DFT results

- LiFeP [P4/nmm], Mn$_{\mathrm{Fe}}$, 1 of 8 replaced: BLYP electronic DOS in a window of about ±0.4 eV centered on the Fermi energy 0.533 states/eV per atom, spin polarization P close to the Fermi level -13.08 %, total magnetization of the cell 1.694 μ_B, maximum local spin moment 1.375 μ_B
- Si$_3$CGe$_2$ [P3m1], P$_{\mathrm{Ge}}$ (site 2 of 2), dopant: P, 12.5%: GFN1-xTB (tight binding) electronic DOS in a window of about ±0.4 eV centered on the Fermi energy 0.160 states/eV per atom
- ordered Na$_{0.5}$Li$_{0.5}$ScTe$_2$ [P4/mmm]: GGA-PBEsol (remark: doubtful: the average over energy may be far from the value at the Fermi level itself, and can even change the other way) electronic DOS in a window of about ±0.4 eV centered on the Fermi energy 0.239 states/eV per atom
- SnPtSe$_4$ [P-3m1]: GGA-PBE electronic DOS in a window of about ±0.4 eV centered on the Fermi energy 0.215 states/eV per atom
- YCuAsP [P4/nmm], Pb$_{\mathrm{As}}$, dopant: Pb, 12.5%: DFT-LDA (remark: doubtful) electronic DOS in a window of about ±0.4 eV centered on the Fermi energy 0.240 states/eV per atom
- ordered Ta$_{0.5}$Nb$_{0.5}$W$_6$ [Cmmm]: SCAN (remark: doubtful: the average over energy may be far from the value at the Fermi level itself, and can even change the other way) electronic DOS in a window of about ±0.4 eV centered on the Fermi energy 0.420 states/eV per atom
- Mn3AgN [C222]: DFT-LDA electronic DOS in a window of about ±0.4 eV centered on the Fermi energy 0.768 states/eV per atom, maximum local spin moment 3.174 μ_B; vs measured: Mn3AgN (Pm-3m): ordered moment 3.1 μB (powder, for Mn, 4.2 K, neutron diffraction)
- B2 CuPd [Pm-3m], Li$_{\mathrm{Cu}}$, 1 of 16 replaced: GGA-PBEsol (remark: doubtful) electronic DOS in a window of about ±0.4 eV centered on the Fermi energy 0.640 states/eV per atom
- B2 ScAl [Pm-3m], Ti$_{\mathrm{Sc}}$, 1 of 16 replaced: r2SCAN meta-GGA electronic DOS in a window of about ±0.4 eV centered on the Fermi energy 0.499 states/eV per atom
- WSiC$_2$ [R3m], Ga$_{\mathrm{Si}}$, 1 of 7 replaced: r2SCAN+SOC electronic DOS in a window of about ±0.4 eV centered on the Fermi energy 0.331 states/eV per atom
- Si$_4$C$_3$Ge [P-43m]: r2SCAN+D3(BJ) (remark: doubtful) electronic DOS in a window of about ±0.4 eV centered on the Fermi energy 0.090 states/eV per atom
- Zr$_3$Ta$_4$C$_7$ [C2/m], P$_{\mathrm{C}}$ (next to 6 Ta), dopant: P, 7.14%: rev-vdW-DF2 electronic DOS in a window of about ±0.4 eV centered on the Fermi energy 0.294 states/eV per atom